Calculated properties

- AlOsMoLi [F-43m, cubic]: PET-MAD-S 1.6 (machine-learned potential) lowest optical phonon at the zone centre (negative if imaginary) 179.5 cm⁻¹
- NbAu5 [Cmmm]: r²SCAN lattice constant a 4.386 Å, lattice constant b 12.05 Å, lattice constant c 4.006 Å, density 16.91 g/cm³, mean distance to the nearest neighbour 2.810 Å, shortest distance from Au to its first shell of neighbours 2.808 Å
- Ba3PtO4 [I4/mmm]: PBEsol lowest optical phonon at the zone centre (negative if imaginary) 15.01 cm⁻¹, mean electronic relative permittivity 5.658, long-wavelength refractive index (mean over directions) 2.379
- Fe<sub>2</sub>Y<sub>2</sub>CSi<sub>2</sub> [C2/m, monoclinic], under 6 GPa: r2SCAN+SOC volume 15 Å³ per atom
- Ti4NiZn [P4/mmm]: r²SCAN resistivity at 300 K 46 μΩ cm
- HfZr2S5Se [P3m1]: HSE06+D3(BJ) computed smallest direct gap 1.903 eV
- Sb4S4I3Cl [Cm]: PET-OMat-S+D3(BJ) (machine-learned potential) shear modulus (Hill average) 10.86 GPa, Young's modulus (Hill average) 28.18 GPa, Poisson's ratio (Hill average) 0.298
- CsCl-type iron monoaluminide: rSCAN density of states within about 0.2 eV of the Fermi level 1.068 states/eV per atom, mean Fermi velocity 3.027 10⁵ m/s, spin polarisation near the Fermi level -82.72 %, largest spin moment on one atom 0.869 μB [experiment: ordered moment 0 μB (for Fe)]
- InN [F-43m], -0.8% biaxial strain in the (001) plane: HSE06 volume 15 Å³ per atom [experiment: unstrained InN (P63mc): volume 15.39 Å³/atom (diffraction)]
- TlBa<sub>2</sub>IO<sub>6</sub> [R3, rhombohedral], in the Sr<sub>2</sub>TlIO<sub>6</sub> lattice: r2SCAN+D3(BJ) computed band gap 2.0 eV
- CuNiRh [P4mm, tetragonal]: vdW-DF-cx density of states within about 0.2 eV of the Fermi level 1.389 states/eV per atom, spin polarisation near the Fermi level -21.67 %, largest spin moment on one atom 0.605 μB
- Sc2RuPt [P4/mmm], +3% biaxial strain in the (100) plane: r²SCAN volume 18 Å³ per atom
- ZnCa<sub>2</sub>H<sub>3</sub>O<sub>3</sub>F<sub>3</sub> [Cm, monoclinic]: r²SCAN (remark: doubtful) hole mass (harmonic mean over directions) 4.186 m_e
- InCu<sub>4</sub>Ca [F-43m, cubic], +1.5% uniaxial deformation along [001], cell otherwise fixed: PET-OMat-S (machine-learned potential) energy relative to the unstrained cell 1.336 meV/atom, uniaxial stress, positive in tension 1.748 GPa
- Cu<sub>5</sub>Co [P2/m, monoclinic]: TM net magnetic moment 0.2 μB per atom
- Y2PtAg [P4/mmm]: PBEsol volume 22 Å³ per atom